Q: What does DFT (PBEsol) give for the (110) facet of Ca₃CdO₄ in #123 (4.8 Å film)?
A: The average distance from each atom to its closest neighbor is 2.299 Å, the film thickness t from the outermost nuclear positions is 2.463 Å and the minimum distance between any two atoms is 2.270 Å.

Task: estimate the DFT (PBEsol) result for the (010) facet of Sb₂Te₃ (antimony telluride) in #71 (6.2 Å film).
Answer: electron work function 4.10 eV
Measurements on Sb2Te3 (R-3m) find a work function of 4.45 eV.

Q: What does DFT (PBE) give for ordered Mg₀.₅Zn₀.₅O in #166?
A: The cell volume per atom is 9.9 Å³/atom.

Task: estimate the DFT (PBE) result for the (11-20) surface of NaBiS2 in R-3m (16.3 Å film).
Answer: electron affinity (EA) 3.31 eV

Q: What does DFT (PBE) give for Ag₃Cu₃Sn₂ in #6?
A: The density of states within about 0.4 eV of the Fermi energy is 0.241 states/eV per atom.

Task: estimate the r2SCAN meta-GGA result for the Cu_Cd defect (site 2 of 2) in CdZn₂Se₃ in #156 (1 in 6).
Answer: lattice parameter along the a axis 4.065 Å, c 20.29 Å, ⟨d⟩ from the doped site to its 4 NNs 2.392 Å and lattice volume change on a per-atom basis -2.030 %

Q: What does DFT (PBEsol) give for Cu₂TlS₂ in #139?
A: The lattice parameter along the a axis is 3.700 Å, the c is 13.37 Å, the density ρ is 7.178 g/cm³, the average distance from each atom to its closest neighbor is 2.508 Å and the minimum distance between any two atoms is 2.320 Å.
In the lab, Cu2TlS2 (I4/mmm) shows a = 3.777, c = 13.379 Å.

Q: What does rSCAN give for the Ga_Al defect (site 4 of 5) in ordered W₀.₅Mo₀.₅Al₅ in #149 (1 in 30)?
A: The density of states within about 0.4 eV of the Fermi energy is 0.183 states/eV per atom.

Task: estimate the PBE+D3(BJ) result for the (110) facet of SrB₆ (strontium hexaboride) in #221 (11.9 Å film).
Answer: electron work function 4.78 eV
Experiment gives SrB6 (Pm-3m) a work function of 2.67 eV (thermionic emission).

Q: What does PBE+D3(BJ) give for tolbachite (copper(II) chloride)?
A: The max. atomic spin moment ms is 0.497 μB.
When CuCl2 (C2/m) is measured, the ordered moment is 0.5 μB (monoclinic layered, for Cu, 2 K, neutron powder diffraction).

Task: estimate the r2SCAN meta-GGA result for the neutral V_Br defect in ordered KCl₀.₇₅Br₀.₂₅ in #166 (under +1% of biaxial strain in the (0001) plane ({111} on the underlying cubic axes), 32-atom cell).
Answer: max. atomic spin moment ms 0.015 μB

Task: estimate the HSE03 result for the (010) facet of TiSiO₄ (titanium orthosilicate) in #65 (6.3 Å film).
Answer: computed E_gap 2.70 eV

Q: What does revPBE give for K2NaCl3 in P-3m1?
A: The computed largest gap near EF is 5.343 eV and the computed E_LUMO − E_HOMO is 5.343 eV.

Task: estimate the DFT (PBEsol) result for ordered Ga₀.₅Al₀.₅N in #156.
Answer: lattice parameter along the a axis 3.147 Å and c 15.28 Å

Task: estimate the DFT (PBE) result for the (001) surface of CrMnAlSb in P21 (5.0 Å film).
Answer: average distance from each atom to its closest neighbor 2.635 Å, film thickness t from the outermost nuclear positions 3.920 Å and minimum distance between any two atoms 2.621 Å

Task: estimate the DFT (PBE) result for the (110) facet of B2 cesium iodide (12.7 Å film).
Answer: electron affinity (EA) 1.42 eV
When CsI (Pm-3m) is measured, the electron affinity is 0.1 eV.

Q: What does vdW-DF-cx give for the (110) facet of alpha-aluminum (5.7 Å film)?
A: The computed E_gap is 0.00 eV.
Experimentally, bulk Al (Fm-3m) has a band gap of 0 eV (a metal, no gap).

Q: What does MACE-MPA-0 (machine-learned potential) give for a neutral Zr-on-Ti antisite in Sr3ZrTi2O9 in P-3m1 (30-atom cell, from the pure elements)?
A: The E_f is 0.01 eV.

Q: What does r2SCAN meta-GGA give for MoGe2 in Pnma?
A: The density of states within about 0.4 eV of the Fermi energy is 0.126 states/eV per atom.

Task: estimate the DFT-LDA result for the neutral V_O defect in a sheet of CrOCl (chromium(III) oxychloride) (24-atom cell, from the pure elements).
Answer: E_f 5.25 eV

Q: What does r2SCAN meta-GGA give for the (100) facet of stishovite (silica) in #136 (8.4 Å film)?
A: The surface energy σ is 1.38 J m-2.
In the lab, SiO2 (amorphous) shows a mean surface energy of 0.259 J/m² (296 K, surface in air, HF solution calorimetry).

Q: What does PBEsol+D3 give for the (100) surface of Al2NP in P-4m2 (8.9 Å film)?
A: The computed min. direct gap is 1.139 eV.

Task: estimate the r2SCAN meta-GGA result for the neutral As_In defect in ordered InSb₀.₇₅As₀.₂₅ in #215 (32-atom cell).
Answer: max. atomic spin moment ms 0.000 μB

Q: What does DFT (PBEsol) give for Al4Sb3As in P-43m?
A: The density ρ is 4.117 g/cm³, the average distance from each atom to its closest neighbor is 2.567 Å, the lattice parameter along the a axis is 6.046 Å, the mean interatomic distance between arsenic and its 4 nearest neighbouring atoms is 2.514 Å and the mean interatomic distance between antimony and its 4 nearest neighbouring atoms is 2.655 Å.